At the DFT (PBEsol) level, In2Al2P3As [R3m] (in the In2Ga2P3As lattice) shows a lowest optical phonon frequency at Γ (imaginary shown as negative) of 38.82 cm-1.

At the DFT (r2SCAN) level, Hf2ZrTiN4 [Cmmm] shows a mean atomic volume of 11.2 A^3/atom.

According to DFT (r2SCAN), Mg2PbGeP4 [I-4] has a ΔEf of -0.31 eV/atom.

According to mBJ, AgTlS [P-6m2] (remark: doubtful) has a harmonic mean of the directional hole effective masses of 0.341 m_0.

According to MACE-MPA-0 (machine-learned potential), Sn2GePb7 [R3m] has a mean atomic volume of 39.0 A^3/atom.

According to AM05, ZrNbRu2 [Fm-3m] has an electronic DOS in a window of about ±0.2 eV centered on the Fermi energy of 0.916 states/eV per atom and a Fermi velocity averaged over the Fermi surface of 3.650 10⁵ m/s.

At the rVV10 level, ordered PtTe0.25S0.75 [Pm] shows a mean atomic volume of 21.4 A^3/atom.

At the DFT (r2SCAN) level, ordered Ge0.25Si0.75 [Fmm2] shows a calculated direct gap Eg,dir of 0.552 eV.

At the mBJ level, BaCaW2O8 [I-4] (remark: doubtful) shows a me* of 3.53 m_0.

According to rVV10, BiSb3S6 [Cm] (remark: without LO-TO splitting) has an ω_max(Γ) of 274 cm-1.

At the DFT (r2SCAN) level, AgInTe2 [I-42m] shows a mean atomic volume of 35.1 A^3/atom. As measured, AgInTe2 (I-42d) has a volume of 33.02 Å³/atom (diffraction).

At the PET-OMAD-S (machine-learned potential) level, ordered CdSe0.25Te0.75 [Pm] ((001) in-plane biaxial strain of -1.5%, no out-of-plane cell relaxation) shows an elastic strain energy of 4.495 meV atom⁻¹ and a ⟨σ∥⟩ (tension positive) of -1.523 GPa.

At the hybrid DFT (HSE06) level, WAlN2 [P3m1] (remark: without LO-TO splitting) shows an ω_max(Γ) of 802 cm-1.

According to DFT-LDA, Au2Al2Se3Te [C2] has a calculated band-gap energy of 0.97 eV.

At the MS-B86bl level, Si4C3Ge [Pmm2] ((001) biaxial strain, ε = +1%) shows a mean atomic volume of 12.5 A^3/atom.

At the rev-vdW-DF2 level, germanium disulfide [P4_2/nmc] (remark: without LO-TO splitting) shows an ω_max(Γ) of 442 cm-1.

According to hybrid DFT (HSE06), WZn [P2_1/m] has a calculated band-gap energy of 0.00 eV.

At the GLLB-SC level, TlHSe [I4mm] shows a calculated band-gap energy of 2.64 eV.

At the DFT (PBEsol) level, BeZnTeSe [Pmc2_1] shows a ΔEf of -0.50 eV/atom.

At the HSE03 level, ordered Hf1.5Ti0.5Pd [P4mm] shows an electronic DOS in a window of about ±0.4 eV centered on the Fermi energy of 0.592 states/eV per atom.

At the r2SCAN+SOC level, ZnWO4 [P2/c] (-2% uniaxial strain along [010]) shows an elastic strain energy of 2.138 meV atom⁻¹ and a σ (uniaxial, tension positive) of -3.186 GPa.

At the DFT (r2SCAN) level, gallium arsenide [P6_3/mmc] shows a ΔEf of -0.01 eV/atom. When GaAs (F-43m) is measured, the formation enthalpy is -17 kcal/mol (298 K).

At the vdW-DF-cx level, Ti2CuAg3 [P-6m2] (+0.75% biaxial strain in the (11-20) plane) shows an electronic DOS in a window of about ±0.2 eV centered on the Fermi energy of 0.761 states/eV per atom, an elastic strain energy of 1.511 meV atom⁻¹ and a ⟨σ∥⟩ (tension positive) of 1.801 GPa.

According to DFT (PBEsol), Al5NP3Sb [Cm] has a ΔEf of -0.49 eV/atom.